At the HSE06 level, Cr3NbHf2N6 [P3m1] (at 5 GPa) shows a calculated band gap of 0.00 eV.

At the B1WC level, SnMgCs<sub>2</sub>Te<sub>4</sub> [I-42m] shows a calculated band gap of 1.95 eV.

At the HSE06 level, Pd<sub>2</sub>NaCs<sub>3</sub>H<sub>4</sub> [Amm2] shows a calculated band gap of 0.95 eV.

According to HSE06, MgCs<sub>2</sub>I<sub>4</sub> [P2<sub>1</sub>/m] has a calculated band gap of 4.66 eV.

According to PBEsol0, Mg<sub>2</sub>Fr<sub>4</sub>Se<sub>3</sub>S [Cm] has a calculated band gap of 3.35 eV.

At the r2SCAN+D3(BJ)-ATM level, In<sub>3</sub>Y<sub>6</sub>O<sub>2</sub> [I4/mmm] shows a calculated band gap of 0.00 eV.

As measured, ZnSe0.5Te0.5 (alloy, F-43m) has a band gap of 2.12 eV. According to HSE06, Zn<sub>2</sub>SeTe [R3m] (R3m chemical order, 50% hetero-pairs) has a calculated band gap of 1.51 eV.

At the PBEsol0 level, GeCl<sub>3</sub> [R-3] (external pressure of 3 GPa) shows a calculated band gap of 5.62 eV.

At the GW (G0W0@HSE06) level, SnS<sub>2</sub>O<sub>8</sub> [C2/m] (external pressure of 1 GPa) shows a calculated band gap of 6.50 eV.

According to r2SCAN+D3(BJ), CF<sub>5</sub>NS<sub>2</sub> [P-1] has a calculated band gap of 3.50 eV.

According to PBEsol+DMFT, Au<sub>6</sub>MnHf [C2/m] has a calculated band gap of 0.00 eV.

According to r2SCAN, Ba<sub>2</sub>Zn<sub>2</sub>GeSn [P-6m2] (+3% uniaxial deformation along [0001], cell otherwise fixed) has a calculated band gap of 0.00 eV.

Experiment gives unstrained Bi2Te3 (R-3m) a band gap of 0.15 eV (300 K). At the HISS level, tellurobismuthite (Bi<sub>2</sub>Te<sub>3</sub>) (+2.4% uniaxial deformation along [0001], cell otherwise fixed) shows a calculated band gap of 1.13 eV.

According to r2SCAN, IrAuS4 [P2/m] (+2.25% biaxial strain in the (001) plane, other dimensions held) has a calculated band gap of 0.70 eV.

When NbYO4 (monoclinic fergusonite, C2/c) is measured, the band gap is 4.55 eV (powder, UV-vis diffuse reflectance). According to PBEsol, tetragonal NbYO<sub>4</sub> [I4<sub>1</sub>/a] has a calculated band gap of 3.83 eV.

In experiments on Ga0.5In0.5As (alloy), the band gap is 0.8 eV (polycrystal, 100 K, direct, n = 5e16 to 2.5e18 cm-3, photoconductivity). At the LDA level, CuPt-ordered GaInAs<sub>2</sub> shows a calculated band gap of 0.00 eV.